Formula & Symmetry & System & measured & Theory & Remark & Cell volume per atom [Å³ per atom] \\
\hline
InGaPAs & Cm & - & - & PET-OMAD-S (machine-learned potential) & - & 23.9 \\
CdSiSeTe2 & R3m, rhombohedral & -3.6% equibiaxial strain in (0001) & - & rVV10 & - & 26.0 \\
AgCoV3O8 & Cm & - & - & PBE+U & - & 11.4 \\
Sr6GaAs5 & P63/mcm & - & - & PBEsol & - & 33.2 \\
CoNiAl2 & Pmm2, orthorhombic & +0.5% uniaxial strain parallel to [001] & - & PBE & - & 12.4 \\
PdPt3SiGe3 & Pm, monoclinic & -1.5% equibiaxial strain in (001) & - & PET-OMAD-S (machine-learned potential) & - & 15.5 \\
PbSi3Ge4 & P3m1, trigonal & - & - & PET-OMAD-S (machine-learned potential) & - & 23.5 \\
MgCd3Zn3Se7 & R3m, rhombohedral & +4.5% equibiaxial strain in (0001) & - & LDA & - & 26.2 \\
Ga2YN3 & Immm, orthorhombic & - & - & PBE & - & 11.6 \\
tetragonal potassium hexachlorostannate & - & -1.5% uniaxial strain parallel to [001] & unstrained K2SnCl6 (P4/mnc): volume = 27.61 Å³/atom (diffraction) & PBE & - & 30.0 \\
SrRuO3 & I4/mcm & - & SrRuO3 (Pnma): volume = 12.08 Å³/atom (diffraction) & PBEsol & - & 11.9 \\
4H-silicon carbide & - & +3% equibiaxial strain in (0001) & unstrained SiC (R3m): volume = 10.33 Å³/atom (diffraction) & PET-OMAD-S+D3(BJ) (machine-learned potential) & - & 10.7 \\
Li2F & P-3m1, trigonal & -1.6% uniaxial strain parallel to [11-20] & - & PET-OMAD-S (machine-learned potential) & - & 11.5 \\
Zr6Co16Si7 & Fm-3m, cubic & - & - & PBE & - & 12.7 \\
zinc-blende tantalum carbide & - & at 3 GPa & TaC (Fm-3m) at ambient pressure: volume = 11.04 Å³/atom (diffraction) & PBEsol & - & 13.6 \\
AlB5Sb6 & Amm2, orthorhombic & - & - & optB88-vdW & doubtful: it relaxed to a cell whose proportions differ from the given one's by over 8% & 25.8 \\